HoMn2Si2 (I4/mmm): calculated and measured properties

### Volume
| source | value | notes |
|---|---|---|
| r²SCAN | 15.6 Å³/atom | calculated |
| PBEsol | 15 Å³/atom | calculated |
| SevenNet-l3i5 (machine-learned potential) | 15.54 Å³/atom | calculated |
| SCAN+rVV10 | 15.28 Å³/atom | calculated |
| expt. | 15.93 Å³/atom | diffraction |

### Net moment
| source | value | notes |
|---|---|---|
| PBEsol | 1.441 μB/atom | calculated |
| SCAN+rVV10 | 1.673 μB/atom | calculated |
| rev-vdW-DF2+U | 1.465 μB/atom | calculated |
| r²SCAN | 1.705 μB/atom | calculated |
| PBEsol+SOC | 1.411 μB/atom | calculated |
| HSE06 | 1.78 μB/atom | calculated |
| LDA | 0.712 μB/atom | calculated |
| expt. | 1.33 μB | saturation moment per atom, ThCr2Si2 type, powder, 4.2 K, at 20 kOe, Faraday method |

### Lattice constant a
| source | value | notes |
|---|---|---|
| PBEsol | 3.846 Å | calculated |
| expt. | 3.909 Å | diffraction |

### Lattice constant c
| source | value | notes |
|---|---|---|
| PBEsol | 10.14 Å | calculated |
| expt. | 10.424 Å | ThCr2Si2 type, powder, X-ray diffraction |